Within GW (G0W0 from PBE), In2GaP3 (space group P3m1) is found to have a calculated min. direct gap of 1.228 eV.
Within GGA-PBEsol, InAl5N6 (space group R3) is found to have a calculated min. direct gap of 2.905 eV.
Nb<sub>2</sub>O<sub>5</sub> (space group P2/m, No. 10) (uniaxially strained by -3% along [010], zero transverse strain) was studied in GGA-PBEsol, where its calculated min. direct gap equals 2.548 eV. In the lab, unstrained Nb2O5 (orthorhombic, Pbam) shows a band gap of 3.5 eV.
ordered AlP<sub>0.25</sub>As<sub>0.75</sub> (space group P-43m, No. 215) (uniaxially strained by +2% along [001], zero transverse strain) was studied in GGA-PBEsol, where its calculated min. direct gap equals 1.198 eV.
TiO<sub>2</sub> (space group P4<sub>2</sub>/nmc, No. 137) was studied in GW (G0W0 from PBE), where its calculated min. direct gap equals 3.938 eV. Experimentally, TiO2 (anatase, I41/amd) has a smallest direct gap of 3.5 eV.
Within GW (G0W0 from PBE), Na<sub>3</sub>OCl (space group Pm-3m, No. 221) is found to have a calculated min. direct gap of 3.666 eV.
AlSb (space group F-43m) (+3% biaxial strain in the (111) plane) was studied in GW (G0W0 from PBE), where its calculated min. direct gap equals 1.558 eV. In experiments on unstrained AlSb (zincblende, F-43m), the smallest direct gap is 2.32 eV (77 K, optical).
ordered W<sub>0.5</sub>Mo<sub>0.5</sub>S<sub>2</sub> (space group P-3m1, No. 164) was studied in PBE0, where its calculated min. direct gap equals 2.776 eV. Experimentally, W0.5Mo0.5S2 (alloy, P63/mmc) has a smallest direct gap of 1.92 eV (80 K, reflectance).
Within HSEsol, YSc<sub>2</sub>Ga<sub>2</sub>N<sub>5</sub> (space group R3m, No. 160) (at the lattice parameters of YSc<sub>2</sub>In<sub>2</sub>N<sub>5</sub>) is found to have a calculated min. direct gap of 2.665 eV.
fluorite-type SnO<sub>2</sub> (at the lattice parameters of ZrO<sub>2</sub>) was studied in GGA-PBE, where its calculated min. direct gap equals 1.923 eV. When unstrained SnO2 (tetragonal, P42/mnm) is measured, the band gap is 3.6 eV.
BaSrTiSnO<sub>6</sub> (space group Pmmm, No. 47) was studied in HSE, where its calculated min. direct gap equals 4.490 eV.
zinc-blende SiC was studied in GGA-PBEsol, where its calculated min. direct gap equals 4.447 eV. Experiment gives it a smallest direct gap of 6.0 eV (cubic, 300 K).
InPO3 (space group R3m) (-0.75% uniaxial strain along [11-20]) was studied in rev-vdW-DF2, where its calculated min. direct gap equals 1.133 eV.
YAlBN<sub>3</sub> (space group P3m1, No. 156) was studied in r2SCAN0, where its calculated min. direct gap equals 3.846 eV.
Within GW (G0W0 from PBE), cubic diamond (C) (+1.5% uniaxial deformation along [001]) is found to have a calculated min. direct gap of 7.202 eV. As measured, unstrained C (diamond, Fd-3m) has a smallest direct gap of 7.12 eV (natural diamond, onset of direct absorption, optical absorption).
ordered Ge<sub>0.5</sub>Si<sub>0.5</sub>O<sub>2</sub> (space group C2, No. 5) (uniaxially strained by +4.5% along [001], zero transverse strain) was studied in GGA-PBEsol, where its calculated min. direct gap equals 4.264 eV.
ordered Cd<sub>0.5</sub>Zn<sub>0.5</sub>Se (space group P3m1, No. 156) was studied in SCAN, where its calculated min. direct gap equals 1.159 eV. In the lab, Cd0.5Zn0.5Se (alloy, F-43m) shows a band gap of 2.1 eV (experimental value quoted from Adachi's 2009 compilation).
Within GGA-PBEsol, Ge<sub>5</sub>Si (space group P3m1, No. 156) is found to have a calculated min. direct gap of 0.302 eV.
chalcopyrite AgGaSe<sub>2</sub> was studied in GGA-PBE, where its calculated min. direct gap equals 0.286 eV. As measured, it has a band gap of 1.83 eV (chalcopyrite, 300 K).
Within DFT-LDA, ZrNCl (space group R-3m, No. 166) (at 4.5 GPa) is found to have a calculated min. direct gap of 2.115 eV. Experiment gives ZrNCl (R-3m) at ambient pressure a smallest direct gap of 3.4 eV (at an unstated temperature, by optical absorption).
Within GGA-PBE, BaCO3 (space group P63/mmc) is found to have a calculated min. direct gap of 4.361 eV.
YAlSi2O7 (space group C2/m) was studied in GGA-PBE, where its calculated min. direct gap equals 4.838 eV.
Within PBE+D3(BJ), ordered Mo<sub>0.75</sub>W<sub>0.25</sub>Se<sub>2</sub> (space group Pmm2, No. 25) (biaxially strained by -0.75% in the (010) plane) is found to have a calculated min. direct gap of 0.988 eV.
Within GGA-PBEsol, ordered In<sub>0.5</sub>GaAl<sub>0.5</sub>O<sub>3</sub> (space group Cm, No. 8) is found to have a calculated min. direct gap of 2.087 eV.